PBEsol predicts that zinc-blende AlP has a V/N of 20.5 Å³ per atom. In experiments on PtAl2 (Fm-3m), the volume is 17.20 Å³/atom (diffraction). r²SCAN predicts that fluorite-type PtAl2 in Fm-3m has a V/N of 17.2 Å³ per atom. TPSS gives aluminum gallium nitride (Al<sub>2</sub>GaN<sub>3</sub>) in I4/mmm a V/N of 8.8 Å³ per atom. When unstrained Ag (P63/mmc) is measured, the volume is 18.04 Å³/atom (diffraction). EAM (force field) gives 4H-Ag (under biaxial strain of -4.5% in the (0001) plane) a V/N of 16.2 Å³ per atom.